Simulation summary

Calculations on HgS (mercury(II) sulfide) (space group P6₃mc, No. 186) with DFT-PBE (remark: doubtful) yield an elastic constant C44 of 12.28 GPa, a VRH Poisson's ratio of 0.368, a longitudinal sound velocity vl (polycrystalline) of 3.110 km s⁻¹, a transverse acoustic velocity vT in polycrystalline form of 1.419 km s⁻¹ and a ΘD (elastic) of 158.9 K. Experiment gives HgS (cinnabar, P3121) a longitudinal speed of sound of 2.4 km/s and a transverse speed of sound of 1.27 km/s. Experiment gives HgS (phase not stated) a Debye temperature of 152 K (calorimetric, extrapolated to 0 K).
With SevenNet-0 (machine-learned potential), we obtain for ScBi₂FeO₆ (space group R3, No. 146) an elastic constant C44 of 37.85 GPa, a VRH Poisson's ratio of 0.285, a longitudinal sound velocity vl (polycrystalline) of 4.174 km s⁻¹, a transverse acoustic velocity vT in polycrystalline form of 2.289 km s⁻¹ and a ΘD (elastic) of 319.5 K.
Calculations on ordered PbGe₀.₅Sn₀.₅ (space group P3m1, No. 156) with PET-MAD-S 1.6 (machine-learned potential) yield an elastic constant C44 of 13.29 GPa.
Calculations on KZn₄PO₃ (space group P-6m2, No. 187) with MACE-MPA-0 (machine-learned potential) yield an elastic constant C44 of 14.49 GPa.
Calculations on NiAg₂Cu₄ (space group I4mm, No. 107) with PET-OMat-S (machine-learned potential) yield an elastic constant C44 of 65.20 GPa.
Calculations on ordered In₀.₂₅Ga₀.₇₅Se₀.₂₅S₀.₇₅ (space group P3m1, No. 156) with PET-OMAD-S+D3(BJ) (machine-learned potential) yield an elastic constant C44 of 12.61 GPa.
With SevenNet-0 (machine-learned potential), we obtain for Hf6TiC7 (space group R-3m) an elastic constant C44 of 174.7 GPa, a VRH Poisson's ratio of 0.254, a longitudinal sound velocity vl (polycrystalline) of 6.201 km s⁻¹, a transverse acoustic velocity vT in polycrystalline form of 3.561 km s⁻¹ and a ΘD (elastic) of 510.8 K.
With DFT-PBEsol, we obtain for Ru (elemental ruthenium) (space group Fm-3m, No. 225) an elastic constant C44 of 265.5 GPa, a VRH Poisson's ratio of 0.257, a longitudinal sound velocity vl (polycrystalline) of 6.976 km s⁻¹, a transverse acoustic velocity vT in polycrystalline form of 3.989 km s⁻¹ and a ΘD (elastic) of 556.0 K. When Ru (P63/mmc) is measured, the longitudinal speed of sound is 6.78 km/s (single crystal, 295 K). When Ru (hcp, P63/mmc) is measured, the Poisson's ratio is 0.251 and the transverse speed of sound is 3740 m/s. When Ru (hexagonal, P63/mmc) is measured, the Debye temperature is 600 K.
Calculations on NiAs₂O₆ (space group P-31m, No. 162) with DFT-PBEsol yield an elastic constant C44 of 68.91 GPa, a highest spin moment of any atom of 1.611 μB, a VRH Poisson's ratio of 0.276, a longitudinal sound velocity vl (polycrystalline) of 7.117 km s⁻¹, a transverse acoustic velocity vT in polycrystalline form of 3.961 km s⁻¹ and a ΘD (elastic) of 615.2 K. As measured, NiAs2O6 (P-31m) has an ordered moment of 2.11 μB (for Ni).
With EAM (force field), we obtain for Fe₂PtNi₉ (space group P4/mmm, No. 123) an elastic constant C44 of 116.6 GPa.
With PET-OMat-S (machine-learned potential), we obtain for PdAs2O6 (space group P-31m) an elastic constant C44 of 41.49 GPa, a VRH Poisson's ratio of 0.299, a longitudinal sound velocity vl (polycrystalline) of 6.082 km s⁻¹, a transverse acoustic velocity vT in polycrystalline form of 3.255 km s⁻¹ and a ΘD (elastic) of 485.2 K.
With DFT-PBE, we obtain for B1 vanadium(IV) carbide an elastic constant C44 of 188.8 GPa, a VRH Poisson's ratio of 0.220, a longitudinal sound velocity vl (polycrystalline) of 10.11 km s⁻¹, a transverse acoustic velocity vT in polycrystalline form of 6.052 km s⁻¹ and a ΘD (elastic) of 957.9 K. In the lab, it shows a Poisson's ratio of 0.22 (cubic).